At the HSE06@PBE level, a (110)-oriented surface of ZnO (#136) (5.9 Å thin film) shows a theoretical band gap of 3.2 eV. Measurements on bulk ZnO (phase not stated) find a band gap of 3.35 eV (bulk, listed as optical band gap).
According to r2SCAN+SOC, a (0001)-oriented surface of Ni₂In₃ (#164) (10.7 Å thin film) has a theoretical band gap of 0.0 eV.
According to HSE06@PBE, the (0001) surface of alpha-quartz SiO2 (P3221) (7.3 Å film) has a theoretical band gap of 5.5 eV. Experiment gives bulk SiO2 (quartz, P3121) a band gap of 9.0 eV (approximate).
At the DFT (LDA) level, a sheet of 4H-SnS2 (P63mc) (1 layer) shows a theoretical band gap of 1.5 eV. In experiments on bulk SnS2 (4-layer polytype, P63mc), the band gap is 2.22 eV (optical absorption).
According to DFT-HSE06, a (001)-oriented surface of orthorhombic CaCl₂ (#58) (8.2 Å thin film) has a theoretical band gap of 6.4 eV. In experiments on bulk CaCl2 (Pnnm), the band gap is 10.5 eV (single crystal, XPS and quantum yield).
At the DFT-PBEsol level, In₂AlGaP₃As (#8) shows a theoretical band gap of 0.8 eV.
According to PBE+D3(BJ), an atomically thin sheet of rhombohedral Bi₂Se₃ (#166) (layer count 1) has a theoretical band gap of 0.9 eV. When Bi2Se3 (tetradymite-type layered, R-3m) is measured, the optical gap is 0.52 eV (few layers, film, 6 layers, optical absorption).
According to LAK, anatase TiO2 (I41/amd) has a theoretical band gap of 2.7 eV. In the lab, it shows a band gap of 3.25 eV (anatase).
At the WC level, a (110)-oriented film of KHg₂ (about 9 Å thick, with silver in place of the outermost mercury) shows a theoretical band gap of 0.0 eV.
At the HSEsol level, a (100)-oriented surface of GaAlO₃ (#31) (6.1 Å thin film) (remark: doubtful: the cells may differ in a second way, such as a distortion that only some of them made, so their differences needn't come from the stated change) shows a theoretical band gap of 4.5 eV. As measured, GaAlO3 (alloy, R-3c) has a band gap of 6.45 eV (film, XPS energy-loss onset).
At the LDA (VWN) level, an atomically thin sheet of ordered Mg₀.₅Cd₀.₅Cl₂ (#12) (number of layers: 2) shows a theoretical band gap of 3.8 eV.
At the DFT-HSE06 level, ScSbSe₂Te (#160) shows a theoretical band gap of 0.8 eV.
According to DFT-HSE06, a (112̄0)-oriented surface of Cd₂AsCl (#156) (8.9 Å thin film) has a theoretical band gap of 1.4 eV.
At the PBE0@PBE level, an atomically thin sheet of PbSe (#63) (number of layers: 3) shows a theoretical band gap of 2.1 eV. Experimentally, bulk PbSe (cubic, Fm-3m) has a band gap of 0.27 eV (300 K).
According to DFT-PBEsol, a (001)-oriented surface of AuO₂ (#141) (9.5 Å thin film) has a theoretical band gap of 0.0 eV.
According to r2SCAN+rVV10, La₂SO₆ (#15) has a theoretical band gap of 5.3 eV. In the lab, it shows a band gap of 5.3 eV (monoclinic).
According to r2SCAN+rVV10, a sheet of BN (P-6m2) (2 layers) has a theoretical band gap of 5.0 eV. Measurements on BN (P-6m2) find an optical gap of 5.83 eV (film, 1 layer, UV-vis absorption).
According to DFT-PBEsol, zincblende AlP (#216) has a theoretical band gap of 1.5 eV. Measurements on it find a band gap of 2.45 eV (300 K, indirect absorption edge).
According to HSE06@PBE, a (112̄0)-oriented surface of MgPbSeTe (#160) (6.4 Å thin film) has a theoretical band gap of 1.3 eV.
At the HSE06@PBE level, cerussite (PbCO₃) (#62) shows a theoretical band gap of 4.8 eV. As measured, it has a band gap of 4.4 eV.
According to DFT-PBEsol, the (001) surface of CdO (Fm-3m) (11.9 Å film) has a theoretical band gap of 0.0 eV. As measured, bulk CdO (Fm-3m) has an optical gap of 2.1 eV (mostly optical data, may exceed electronic gap).
At the DFT-HSE06 level, a (110)-oriented surface of B1 LiCl (9.0 Å thin film) shows a theoretical band gap of 6.1 eV. In experiments on bulk LiCl (NaCl structure, Fm-3m), the band gap is 9.4 eV.
According to HSEsol, a (100)-oriented surface of NaZnP (#129) (6.0 Å thin film) has a theoretical band gap of 1.1 eV.
According to HSE06@PBE, Na₆ZnSe₃S (#186) has a theoretical band gap of 2.8 eV.